First-principles data

## monoclinic PtCu (space group C2/m, No. 12), (100) surface plane, 14.6 Å film
PET-MAD-S 1.6 (machine-learned potential) results
surface energy: 2.00 J/m²

## L12 Ti₃Al
PBEsol results
volume: 16.1 Å³ per atom
measured: Ti3Al (P63/mmc): volume = 16.72 Å³/atom (300 K, diffraction)

## rhombohedral CdCoC₂O₆ (space group R-3, No. 148)
PET-OMat-S (machine-learned potential) results
bulk modulus: 102 GPa

## monoclinic Hf₂CoNi₃Si₄ (space group Cm, No. 8), (010) surface plane, 5.6 Å film
PBEsol results
remark: doubtful: the cell's symmetry or starting geometry may have kept it from a lower structure
density of states at the Fermi level: 0.799 states/eV per atom

## hexagonal TiO₂ (space group P6₂22, No. 180), (10-11) surface plane, 3.9 Å film
HSE06 results
ionization potential: 8.51 eV
measured: TiO2 (phase not stated): ionisation energy = 7.3 eV

## rhombohedral YSc₃O₆ (space group R3, No. 146), neutral scandium vacancy defect (site 3 of 3), 40-atom cell, from the pure elements
PBE results
formation energy: 12.81 eV

## rhombohedral PtAgCu₃ (space group R3m, No. 160)
EAM (force field) results
remark: without LO-TO splitting
highest zone-center phonon frequency: 252 cm⁻¹

## trigonal TaTi₅C₄Si₂ (space group P3m1, No. 156), silicon-site gallium (12-fold site), 16.7% Ga
r2SCAN+rVV10 results
density of states within about 0.4 eV of the Fermi level: 0.297 states/eV per atom